We ran PW91 on Al1 Li2 Rh1 (F-43m, No. 216) and found that its density of states within about 0.2 eV of the Fermi level is 0.337 states/eV per atom and its mean Fermi velocity is 7.729 10⁵ m/s. We ran PET-OMat-S (machine-learned potential) on In1 Ni1 Pt2 (C2/m, No. 12) and found that its bulk modulus is 164 GPa. We ran PBE on Ga1 In3 Se2 Te2 (F222, No. 22) (+1.5% biaxial strain in the (100) plane, other dimensions held) and found that its calculated smallest direct gap is 0.151 eV. When MgZnSiGeO6 (R3) (+1% uniaxial strain along [0001]) is calculated with PBE, the mean electron effective mass is 0.32 m_e. We ran r2SCAN on C1 Si1 (P6$_3$/mmc, No. 194) (-2% uniaxial strain along [11-20]) and found that its density of states within about 0.2 eV of the Fermi level is 0.103 states/eV per atom. When Bi2 Ca1 Mn1 (P4/nmm, No. 129) (+1.5% shear strain between [110] and [001]) is calculated with MACE-MPA-0 (machine-learned potential) (remark: not the ground state), the energy relative to the unstrained cell is 0.382 meV/atom and the shear stress is 0.293 GPa. Measurements on F3 In1 (R-3c) find a volume of 15.19 Å³/atom (diffraction). When F3 In1 (Pm-3m, No. 221) is calculated with PET-OMat-S (machine-learned potential), the volume is 18.4 Å³/atom. We ran r2SCAN on Cd1 Hg1 Se2 (P-4m2, No. 115) and found that its volume is 29.3 Å³/atom. In the lab, ZnO (P63mc) shows a transverse speed of sound of 2835 m/s, or 2.835 km/s (ceramic, microwave sintered, extrapolated to zero porosity, ultrasonic velocity). In the lab, ZnO (hexagonal, point group 6mm, P63mc) shows a longitudinal speed of sound of 6400 m/s (single crystal, extensional mode). In the lab, ZnO (wurtzite, P63mc) shows a Poisson's ratio of 0.353 (Voigt average from measured single-crystal stiffnesses) and a Debye temperature of 416 K (calorimetric, low-temperature limit). When ZnO (P42/mnm) is calculated with WC, the elastic constant C33 is 237.6 GPa, the elastic constant C44 is 37.75 GPa, the Poisson's ratio (Hill average) is 0.379, the longitudinal speed of sound in a polycrystal is 5.795 km/s, the transverse speed of sound in a polycrystal is 2.560 km/s and the elastic Debye temperature is 371.2 K. We ran SevenNet-l3i5 (machine-learned potential) on Al3 Ga1 Sb4 (Cc, No. 9) and found that its volume is 30.1 Å³/atom. When HfTaGe2 (P4/mmm) is calculated with r2SCAN, the formation energy is -0.30 eV/atom. When Cd1 O3 S1 Zn3 (Pm, No. 6) is calculated with PBEsol (remark: without LO-TO splitting), the highest zone-center phonon frequency is 531 cm-1. We ran PBEsol on beta-tridymite SiO$_2$ (P6$_3$/mmc, No. 194) (+2% biaxial strain in the (0001) plane, other dimensions held) and found that its mean distance to the nearest neighbour is 1.629 Å, its shortest distance from Si to its first shell of neighbours is 1.623 Å and its longest distance from Si to its first shell of neighbours is 1.634 Å. When Ga1 N3 Y2 (P3m1, No. 156) is calculated with PBEsol, the density is 5.120 g/cm³, the mean distance to the nearest neighbour is 2.104 Å, the lattice constant a is 3.607 Å, the lattice constant c is 16.67 Å and the mean distance from the Y site to its 4 nearest neighbours is 2.219 Å. When F4 In1 Na1 (R-3m, No. 166) is calculated with LDA, the mean electron effective mass is 0.52 m_e. When Cd1 Mg1 O8 Si2 Zn2 (C2, No. 5) (-1.5% biaxial strain in the (010) plane) is calculated with MACE-MPA-0 (machine-learned potential), the energy relative to the unstrained cell is 1.640 meV/atom and the mean in-plane stress, positive in tension is -1.433 GPa. Measurements on unstrained ZrO2 (tetragonal, P42/nmc) find a band gap of 5.8 eV. When t-ZrO$_2$ (+3% biaxial strain in the (001) plane) is calculated with HSE06, the calculated band gap is 5.07 eV. We ran GFN1-xTB (tight binding) on Ga5P3AsSb (Cm) and found that its shear modulus (Hill average) is 31.35 GPa, its Young's modulus (Hill average) is 80.69 GPa, its Poisson's ratio (Hill average) is 0.287, its Vickers hardness (empirical estimate) is 4.733 GPa, its longitudinal speed of sound in a polycrystal is 4.873 km/s and its transverse speed of sound in a polycrystal is 2.663 km/s. We ran RPBE on Fe1 P1 Ru1 (Amm2, No. 38) (remark: doubtful: it includes the strain energy of another functional's geometry) and found that its formation energy is -0.35 eV/atom. When Mg4 O7 Te1 (F-43m, No. 216) is calculated with PBEsol+D3 (remark: doubtful: it includes the strain energy of another functional's geometry), the formation energy is -2.10 eV/atom. We ran PET-OMat-S (machine-learned potential) on C2 Hf2 N3 Ti3 (R3m, No. 160) (+2.4% biaxial strain in the (0001) plane) and found that its volume is 11.1 Å³/atom. We ran optB88-vdW on Hf2 S3 Se1 (P3m1, No. 156) (at 2 GPa) and found that its hole mass (harmonic mean over directions) is 0.330 m_e. When As2 Ga2 In1 P1 (P3m1, No. 156) is calculated with r2SCAN, the elastic constant C33 is 147.3 GPa, the elastic constant C44 is 36.49 GPa, the Poisson's ratio (Hill average) is 0.253, the Vickers hardness (empirical estimate) is 6.178 GPa, the longitudinal speed of sound in a polycrystal is 4.942 km/s and the transverse speed of sound in a polycrystal is 2.841 km/s. When La2 O4 Zn1 (Cmce, No. 64) is calculated with PBE, the density is 6.694 g/cm³, the mean distance to the nearest neighbour is 2.181 Å, the lattice constant a is 5.563 Å, the lattice constant b is 12.58 Å, the lattice constant c is 5.773 Å and the mean distance from the Zn site to its 4 nearest neighbours is 2.021 Å.